Calculated properties

C49 titanium disilicide (space group No. 63), -2% uniaxial strain along [010] by PET-OMat-S (machine-learned potential) -> volume per atom 14.2 A^3/atom [experimental value: unstrained TiSi2 (Fddd): volume 14.14 Å³/atom (diffraction)]
VLiSe2 (space group No. 166) by PET-OMat-S (machine-learned potential) -> volume per atom 18.6 A^3/atom
scandium orthoniobate (space group No. 65), +2.4% biaxial strain in the (010) plane by PBE -> volume per atom 12.5 A^3/atom
AlPtCo (space group No. 156) by EAM (force field) (remark: doubtful: it relaxed to a cell whose proportions differ from the given one's by over 8%) -> volume per atom 13.9 A^3/atom